Experimentally, unstrained CsI3Mn (P63/mmc) has an ordered moment of 3.7 μB (powder, for Mn, neutron diffraction).
Q: What does DFT-PBEsol give for CsI₃Mn (P6₃/mmc) ((0001) biaxial strain, ε = +1%)?
A: The maximum spin magnetic moment on a single atom is 4.319 Bohr magnetons.

Task: estimate the PBE+U result for As₂Cu₆Gd₂P₃ (I4/mmm).
Answer: maximum spin magnetic moment on a single atom 6.910 Bohr magnetons

Q: What does DFT-PBEsol give for FLi₂MnO₂ (Cc)?
A: The maximum spin magnetic moment on a single atom is 3.604 Bohr magnetons.

Q: What does PBE+U give for Rb2EuBe2F8 (R-3m)?
A: The maximum spin magnetic moment on a single atom is 6.740 Bohr magnetons.

Q: What does PBE+U give for EuLu2ZnO5 (I4/mcm)?
A: The maximum spin magnetic moment on a single atom is 6.730 Bohr magnetons.

Q: What does DFT-PBEsol give for CdCu₃O₈SiSn (R3m) ((0001) biaxial strain, ε_∥ = -3%, ε_⊥ = 0)?
A: The maximum spin magnetic moment on a single atom is 0.605 Bohr magnetons and the mean in-plane normal stress in the tension-positive convention is -11.14 GPa.

Measurements on unstrained MnTe (NiAs type, P63/mmc) find an ordered moment of 5 μB (for Mn).
Task: estimate the HSEsol result for MnTe (Cmc21) (+1.5% uniaxial strain along [010], other dimensions held).
Answer: maximum spin magnetic moment on a single atom 4.402 Bohr magnetons

As measured, Br3Cr (R-3) has an ordered moment of 2.74 μB (for Cr, extrapolated to 0 K, by neutron diffraction, on a powder).
Task: estimate the r²SCAN+rVV10 result for rhombohedral Br₃Cr.
Answer: maximum spin magnetic moment on a single atom 3.044 Bohr magnetons